TaNb2MoC4 [P1], P1-type ordering; LDA (remark: doubtful: the cells may differ in a second way, such as a distortion that only some of them made, so their differences needn't come from the stated change); density of states N(E) averaged over approximately EF ± 0.4 eV 0.310 states/eV per atom
Ti3Ir2NiZn2Si [Amm2]; r2SCAN; density 9.681 g/cm^3; ⟨dNN⟩ 2.502 Å; cell parameter a 2.960 Å; lattice parameter b 12.21 Å; c 7.076 Å; mean bond length between the Zn site and its 12 nearest neighbours 2.760 Å
D022 niobium trialuminide [I4/mmm]; r2SCAN; volume 15.8 A^3/atom
Sr2Ag2SeTeF2 [Cmm2]; rev-vdW-DF2 (remark: doubtful: it includes the strain energy of another functional's geometry); enthalpy of formation -2.04 eV atom⁻¹
C20H17ClN2O4 [P1]; rVV10 (remark: doubtful); directional harmonic mean hole mass ⟨1/mh*⟩⁻¹ 3.882 mₑ
Mg2AuInS4 [I-42m], under biaxial strain of +3% in the (001) plane, other dimensions fixed; HSE06; electron band mass 0.20 mₑ
C4H5N3O5 [P-1]; PET-OMAD-S+D3(BJ) (machine-learned potential) (remark: without LO-TO splitting); top zone-centre optical mode 3364 cm^-1
Ni5Cu [P-6m2], -1.5% biaxial strain in the (0001) plane; vdW-DF2; magnetic moment per atom 0.40 μ_B/atom
2H-niobium diselenide, under uniaxial strain of +2% in the [11-20] direction, other dimensions fixed; rVV10; density of states N(E) averaged over approximately EF ± 0.2 eV 1.034 states/eV per atom; E(ε) − E(0) 3.565 meV/atom; uniaxial stress σ (positive in tension) 2.436 GPa
hexaindium heptasulfide [P21/m], -1.6% [010] uniaxial strain; HSE06; theoretical minimum vertical band gap 0.838 eV [measured: unstrained In6S7 (P21/m): band gap = 0.75 eV (intrinsic dark conductivity)]
Mn2IrRu2PtAl2 [P-4m2]; SevenNet-0 (machine-learned potential); enthalpy of formation -0.58 eV atom⁻¹
Co3Pt4Cu5 [P3m1], -1.5% [11-20] uniaxial strain; PBEsol; cell parameter a 2.636 Å; c 25.39 Å; density 14.00 g/cm^3; ⟨dNN⟩ 2.508 Å; shortest Co nearest-neighbour distance 2.382 Å; longest Co–neighbour distance in the first coordination sphere 2.636 Å
silver bifluoride [P63/mmc], (0001) in-plane biaxial strain of +0.8%; HISS; electron band mass 0.61 mₑ
TiTaFeCo [F-43m], (001) in-plane biaxial strain of -1%; mBEEF; volume 13.4 A^3/atom
Ag2HfS2Se [C2/m], -1% [010] uniaxial strain; r2SCAN; directional harmonic mean hole mass ⟨1/mh*⟩⁻¹ 0.648 mₑ; E(ε) − E(0) 0.489 meV/atom; uniaxial stress σ (positive in tension) -0.668 GPa
BiSbSe3 [Pm]; PBEsol; volume 29.5 A^3/atom